With PBE, we obtain for cristobalite-type BPO4 in I-4 a bulk modulus K of 58 GPa. Experiment gives BPO4 (I-4) a bulk modulus of 56 GPa (powder, high-pressure X-ray diffraction).
Calculations on Sc2Nb2AuAg in P1 (P1 order) with PET-OMat-S (machine-learned potential) yield a bulk modulus K of 102 GPa.
Calculations on MgCdGa4O8 in No. 216 with PBEsol yield a bulk modulus K of 174 GPa.
With PET-MAD-S 1.6 (machine-learned potential), we obtain for ScY2Zn8In in No. 25 a bulk modulus K of 72 GPa.